Computed values

GFN1-xTB (tight binding) predicts that Ge6Si5C3 [Cm] (uniaxial ε_[001] = +2%, ε_⊥ = 0) has a density of states within about 0.4 eV of the Fermi level of 0.096 states/eV per atom.

BEEF-vdW predicts that BaV3O8 [C2/m] (+2% biaxial strain in the (001) plane) (remark: doubtful: the average over energy may be far from the value at the Fermi level itself, and can even change the other way) has a density of states within about 0.4 eV of the Fermi level of 0.278 states/eV per atom.

AM05 gives Ba3CoNb2O9 [P-3m1] a density of states within about 0.4 eV of the Fermi level of 0.223 states/eV per atom, a spin polarisation near the Fermi level of -96.70 % and a largest spin moment on one atom of 2.541 μB. Experiment gives it an ordered moment of 1.02 μB (for Co, 0.244 K, neutron powder diffraction).

OFR2 predicts that PdFe15 [Pm-3m] has a density of states within about 0.4 eV of the Fermi level of 0.849 states/eV per atom, a spin polarisation near the Fermi level of 6.47 % and a largest spin moment on one atom of 2.526 μB.

PBEsol+SOC predicts that Zn2SbMn3O8 [R-3m] (remark: not the ground state) has a density of states within about 0.4 eV of the Fermi level of 0.263 states/eV per atom, a largest spin moment on one atom of 4.154 μB and a largest orbital moment on one atom, in size of 0.008 μB.

vdW-DF3-opt2 predicts that Ta2MoWSi2C6 [Cm] (-1.2% biaxial strain in the (001) plane) has a density of states within about 0.4 eV of the Fermi level of 0.422 states/eV per atom.

DFT-r2SCAN predicts that W10O29 [P2/m] (sheared by +3.6% between the [001] and [010] axes) has a density of states within about 0.4 eV of the Fermi level of 0.111 states/eV per atom and a shear stress of 2.241 GPa.

DFT-HSE06 gives Hf8Co4SnSb3 [Cm] a density of states within about 0.4 eV of the Fermi level of 0.481 states/eV per atom.

MGGAC gives VSn4S4Se6 [P3m1] a density of states within about 0.4 eV of the Fermi level of 0.182 states/eV per atom, a spin polarisation near the Fermi level of 76.33 % and a largest spin moment on one atom of 1.561 μB.

vdW-DF2 predicts that FeCo15Ni4 [P4/mmm] has a density of states within about 0.4 eV of the Fermi level of 1.056 states/eV per atom, a spin polarisation near the Fermi level of -69.49 % and a largest spin moment on one atom of 2.629 μB.

DFT-PBEsol gives YCoAl4 [Cmcm] a density of states within about 0.4 eV of the Fermi level of 0.389 states/eV per atom.

DFT-r2SCAN predicts that NiPt [P2/m] has a density of states within about 0.4 eV of the Fermi level of 0.964 states/eV per atom, a spin polarisation near the Fermi level of -52.52 % and a largest spin moment on one atom of 0.916 μB. Measurements on Ni0.5Pt0.5 (alloy, Fm-3m) find an ordered moment of 0.28 μB (for Ni, magnetic diffuse neutron scattering).

DFT-PBEsol gives WAlO4 [P-421m] a density of states within about 0.4 eV of the Fermi level of 0.562 states/eV per atom and an energy relative to the Cmmm order of 92.56 meV/atom.

SCAN+rVV10 gives HfZr2PtTe8 [P2/m] a density of states within about 0.4 eV of the Fermi level of 0.262 states/eV per atom.

SOGGA gives TaTiCo2 [Pmmm] (Pmmm-ordered) a density of states within about 0.4 eV of the Fermi level of 1.218 states/eV per atom, a spin polarisation near the Fermi level of 1.19 % and a largest spin moment on one atom of 1.137 μB.

DFT-HSE06 gives TiNbAl6 [Cmmm] a density of states within about 0.4 eV of the Fermi level of 0.256 states/eV per atom.

BEEF-vdW predicts that Zn2V3MnO8 [R-3m] (under biaxial strain of +1.5% in the (0001) plane, other dimensions fixed) has a density of states within about 0.4 eV of the Fermi level of 0.565 states/eV per atom, a spin polarisation near the Fermi level of 93.03 % and a largest spin moment on one atom of 3.954 μB.

PBEsol+SOC predicts that Co3Al2Si [P4/mmm] (alternating spin-up and spin-down (110) planes) has a density of states within about 0.4 eV of the Fermi level of 0.609 states/eV per atom, a largest spin moment on one atom of 0.000 μB and an energy relative to the ferromagnetic start of 10.22 meV per Co atom.

r2SCAN+rVV10 predicts that V5Rh6Ni [Immm] (uniaxial ε_[100] = -3%, ε_⊥ = 0) has a density of states within about 0.4 eV of the Fermi level of 0.900 states/eV per atom.

HSEsol gives Ru2BC [P-6m2] (remark: doubtful: the average over energy may be far from the value at the Fermi level itself, and can even change the other way) a density of states within about 0.4 eV of the Fermi level of 0.248 states/eV per atom.

DFT (LDA) predicts that TiReS4 [P-3m1] has a density of states within about 0.4 eV of the Fermi level of 0.628 states/eV per atom and a largest spin moment on one atom of 0.000 μB.

DFT-r2SCAN gives In3B3N4P2 [P3m1] a density of states within about 0.4 eV of the Fermi level of 0.118 states/eV per atom.

DFT-PBEsol gives PbSi5 [Fmm2] (at 0.5 GPa) a density of states within about 0.4 eV of the Fermi level of 0.136 states/eV per atom.

AM05 predicts that MnSn2 [I4/mcm] (spin spiral, turn angle 120°) has a density of states within about 0.4 eV of the Fermi level of 0.934 states/eV per atom, a largest spin moment on one atom of 1.949 μB and an energy relative to the parallel start of 161.5 meV per Mn atom. When MnSn2 (I4/mcm) is measured, the ordered moment is 2.33 μB (for Mn, neutron diffraction).

DFT-r2SCAN predicts that Ni3AuSn2 [P63/mmc] (+1.5% isotropic strain within the (0001) plane) has a density of states within about 0.4 eV of the Fermi level of 0.531 states/eV per atom, an energy relative to the unstrained cell of 6.081 meV/atom and a mean in-plane stress, positive in tension of 3.905 GPa.

DFT-PBEsol predicts that Y2C3 [I-43d] (+0.8% uniaxial strain along [001]) has a density of states within about 0.4 eV of the Fermi level of 0.358 states/eV per atom, an energy relative to the unstrained cell of 0.442 meV/atom and a uniaxial stress, positive in tension of 1.940 GPa.

DFT-PBEsol predicts that MgTi2O4 [Cmcm] (under biaxial strain of +3% in the (001) plane, other dimensions fixed) has a density of states within about 0.4 eV of the Fermi level of 0.463 states/eV per atom, an energy relative to the unstrained cell of 24.42 meV/atom and a mean in-plane stress, positive in tension of 13.03 GPa.

DFT-PBEsol gives Ni4CrSe8 [F-43m] (remark: not the ground state) a density of states within about 0.4 eV of the Fermi level of 0.651 states/eV per atom, a spin polarisation near the Fermi level of -4.44 % and a largest spin moment on one atom of 2.138 μB.

GAM predicts that PdNi5Te6Se2 [R3m] (+2% isotropic strain within the (0001) plane) has a density of states within about 0.4 eV of the Fermi level of 0.657 states/eV per atom.

DFT-PBEsol gives VO2 [Pa-3] (cell parameters taken from SnO2) a density of states within about 0.4 eV of the Fermi level of 0.743 states/eV per atom, a spin polarisation near the Fermi level of 99.87 % and a largest spin moment on one atom of 1.077 μB.

AM05 gives NbRu6Si5 [Cmmm] a density of states within about 0.4 eV of the Fermi level of 0.569 states/eV per atom.

AM05 gives Cr5B3 [I4/mcm] (at 6 GPa) a density of states within about 0.4 eV of the Fermi level of 0.799 states/eV per atom.